Simulation summary

ordered HfS₁.₂Se₀.₈ [P3m1], +2% (0001) biaxial strain by PBE+D3(BJ) => (0001) out-of-plane strain -0.843 %
ordered In₀.₅Ga₀.₅P₀.₇₅As₀.₂₅ [R3m], uniaxial [0001] strain of +2% by r2SCAN => volume per atom 23.9 Å3/atom
Sn₄CdS₅ [I4/mmm] by PBE => E_form -0.44 eV atom⁻¹
ordered Ga₀.₅Al₀.₅N [R-3m] by revPBE+D3 => calculated minimum direct band gap 2.838 eV
V₂InLiO₆ [P4/mmm] by PET-OMat-S (machine-learned potential) (remark: without LO-TO splitting) => highest optical phonon frequency at Γ 826 1/cm
SnO₂ [P3₂21], at a pressure of 16 GPa by r2SCAN => volume per atom 11.0 Å3/atom [experiment: SnO2 (P42/mnm) at ambient pressure: volume 11.92 Å³/atom (diffraction)]
TaTiN₂ [P4/mmm], +1% (001) biaxial strain by AM05 => volume per atom 10.1 Å3/atom
Y₂MgGeS₆ [P-6m2], at a pressure of 8 GPa by PBEsol => DOS within ~0.2 eV of E_F 0.244 states/eV per atom
WS₂, 2D sheet, biaxial strain ε_∥ = -0.8% by HSE06@PBE => electron affinity χ 3.44 eV
tetragonal scheelite VBiO₄, I41/a symmetry prior to optimization by PBE => a 5.171 Å, c lattice constant 11.77 Å, theoretical density 6.837 g/cm³, average nearest-neighbor distance ⟨d_NN⟩ 1.859 Å, min. NN distance for Bi 2.453 Å [experiment: a = 5.147, c = 11.722 Å (tetragonal scheelite type); VBiO4 (pucherite, Pbcn): density 6.69 g/cm³]
ZnSiO3 [R32], +1% biaxial strain in the (0001) plane by PBEsol => (0001) out-of-plane strain -0.533 %
ordered Sn₀.₂₅Si₀.₇₅O₂ [P3m1] by r2SCAN => volume per atom 19.4 Å3/atom
Bi₂LaLi [P4/nmm], uniaxial [110] strain of +1.5% by r2SCAN => volume per atom 28.8 Å3/atom
ZrTaSi2 [Pmm2], at 2.5 GPa by r2SCAN+SOC => DOS within ~0.4 eV of E_F 0.433 states/eV per atom
TlBr [Fm-3m], cell parameters taken from TlI by rSCAN => Poisson's ratio (Hill) 0.239, longitudinal sound speed in the polycrystalline material 1.601 km/s, speed of sound (shear waves, polycrystal) 0.937 km/s, Debye temperature from elastic wave velocities 87.88 K [experiment: unstrained TlBr (CsCl type, Pm-3m): transverse speed of sound 1.096 km/s (single crystal, 298 K, Hill average of single-crystal constants, ultrasonic pulse); unstrained TlBr (Pm-3m): Poisson's ratio 0.33, longitudinal speed of sound 2.13 km/s (298 K), Debye temperature 114 K (from elastic constants)]
Ag₇CuO₄ [R-3m], -1% (10-10) biaxial strain by BLYP+D3(BJ) => E_strain 0.010 meV atom⁻¹, avg. in-plane stress (+ = tension) 0.001 GPa